DFT results

formula	symmetry	system	method	remark	result	observed
antiperovskite Sc3InN	-	-	SevenNet-l3i5 (machine-learned potential)	-	enthalpy of formation -1.16 eV atom⁻¹	-
Ru5Rh	P-3m1	+1.2% biaxial strain in the (0001) plane	PET-OMat-S (machine-learned potential)	-	cell volume per atom 14.0 A^3/atom	-
Fe2Ru3Ni3	Pmmm, No. 47	-2.4% strain applied along the [010] axis	PET-OMat-S (machine-learned potential)	-	cell volume per atom 12.1 A^3/atom	-
SnGeSe2	Pmc21, No. 26	+1% biaxial (001) strain at constant perpendicular cell length	HSE06@PBE	-	computed lowest direct bandgap 1.404 eV	-
TiVW2N2	C2221, No. 20	-3% isotropic strain within the (001) plane	DFT (r2SCAN)	-	longest W–neighbour distance in the first coordination sphere 2.130 Å; (001) out-of-plane strain 2.176 %	-
Mn3SnAs	R-3m, No. 166	-	DFT (r2SCAN)	not the ground state	average DOS within approximately ±0.4 eV of the Fermi level 0.684 states/eV per atom; highest spin moment of any atom 3.226 Bohr magnetons	-
monoclinic Cr3Te4	-	spin-polarized, FM	DFT-PBEsol	-	average DOS within approximately ±0.4 eV of the Fermi level 0.475 states/eV per atom; spin polarization near the Fermi level 39.41 %; highest spin moment of any atom 3.136 Bohr magnetons	Cr3Te4 (monoclinic, C2/m): ordered moment = 2.68 μB (single crystal, for Cr, 3 K, field-dependent magnetization M(H))
MgPb2S2Se	Imm2	+0.5% biaxial strain in the (100) plane	optB86b-vdW	-	me* 0.24 mₑ	-
CaMgTa2N4	I-4m2, No. 119	-0.75% isotropic strain within the (001) plane	DFT-PBE	-	cell volume per atom 11.1 A^3/atom	-
YGa2BN4	Pm	-	r2SCAN0	-	computed band gap 3.13 eV	-
Sn2ZrTiO6	P4mm, No. 99	-	WC	doubtful: it includes the strain energy of another functional's geometry	enthalpy of formation -2.41 eV atom⁻¹	-
Pb2TiNbO6	P4/mmm, No. 123	-	SevenNet-0 (machine-learned potential)	-	cell volume per atom 13.2 A^3/atom	-
monoclinic Nb6C5	C2/m	-	optB88-vdW	-	average DOS within approximately ±0.4 eV of the Fermi level 0.340 states/eV per atom	-
Ba3SrTa2O9	P-3m1, No. 164	-1% isotropic strain within the (11-20) plane	HSE06@PBE	-	computed band gap 5.17 eV	-
Ag2CuSn	P21/m	+1.2% biaxial strain in the (001) plane	PET-OMat-S (machine-learned potential)	-	cell volume per atom 17.9 A^3/atom	-
HfPtS4	P2/m	-	PET-MAD-S 1.6+D3(BJ) (machine-learned potential)	-	cell volume per atom 20.5 A^3/atom	-